Calculated properties

MoS4W [P-6m2, no. 187], neutral Mo_i, 24-atom cell, from the pure elements by rVV10 (remark: doubtful: it includes the strain energy of another functional's geometry) => E_f 3.11 eV
Bi2GeSb2Te7 [P3m1, no. 156], Ti_Sb (site 2 of 2), 1 in 6 by rev-vdW-DF2 => a 4.328 Å, c-axis lattice parameter 23.73 Å, average nearest-neighbor distance at the 6-coordinate dopant site 2.871 Å, relative change in volume per atom -0.791 %
O5S3W4 [Cm, no. 8], sheet, 1 layer by optB88-vdW (remark: doubtful) => ionisation energy 5.41 eV
BiSb3Se2Te4 [Cm, no. 8], neutral Bi_Se (6-fold site), 30-atom cell by LAK (remark: doubtful: the moment doesn't fit the electron count, so bands are partly filled on this k-mesh) => total magnetization of the cell 0.778 Bohr magnetons, largest on-site spin moment 0.124 Bohr magnetons
Hf4Al2CN [P-3m1], (11-20) surface, 4.8 Å film by PBEsol => E_vac − E_F 3.68 eV
Sc2PBr3 [P4/mmm], neutral Br interstitial, 24-atom cell by PBE => displacement d_max of the most displaced host atom 0.728 Å
Al2AsSb [P3m1], neutral Al vacancy (next to 3 As and 1 Sb), 36-atom cell by PBE => total magnetization of the cell 0.922 Bohr magnetons, largest on-site spin moment 0.051 Bohr magnetons
RbC8 (rubidium graphite) [P6/mmm, no. 191] by PBEsol (remark: doubtful) => mean density of states in a window of roughly ±0.4 eV centred on E_F 0.210 states/eV per atom
HfN (hafnium(III) nitride) [P6_3/mmc, no. 194], (10-10) surface plane, 5.5 Å film by LDA => E_vac − E_F 4.04 eV [observed: HfN (Fm-3m): work function 3.7 eV]
Al2NiRh [P4/mmm, no. 123], (110) surface plane, 6.3 Å film by PBE => average distance from each atom to its closest neighbor 2.504 Å, vertical distance between the film's topmost and bottommost nuclei 4.343 Å, closest atom–atom distance 2.426 Å
CdO (cadmium monoxide) [Fm-3m, no. 225], (001) surface plane, 9.4 Å film by r2SCAN+D3(BJ) => theoretical energy band gap 0.26 eV [observed: bulk CdO (Fm-3m): optical gap 2.3 eV]
MnP-type nickel monogermanide, Al_Ge, 1 in 16 by LDA (remark: doubtful: it includes the strain energy of another functional's geometry) => substitutional energy -0.52 eV
Cd5S3Se2 [R3m, no. 160] by PBE => a 4.269 Å, c-axis lattice parameter 52.35 Å, density ρ 4.921 g/cm^3, average distance from each atom to its closest neighbor 2.590 Å, closest atom–atom distance 2.566 Å
zincblende zinc monoxide by PBE => V/N 12.3 Å³/atom [observed: ZnO (P63mc): volume 11.90 Å³/atom (293 K, diffraction)]
Al2CS [R3m, no. 160], (11-20) surface plane, 5.2 Å film by LDA (remark: doubtful: it includes the strain energy of another functional's geometry) => E_surf 1.55 J m⁻²
CrSb2Ti [P-3m1, no. 164] by PBEsol (remark: without LO-TO splitting) => highest Γ-point phonon frequency 252 1/cm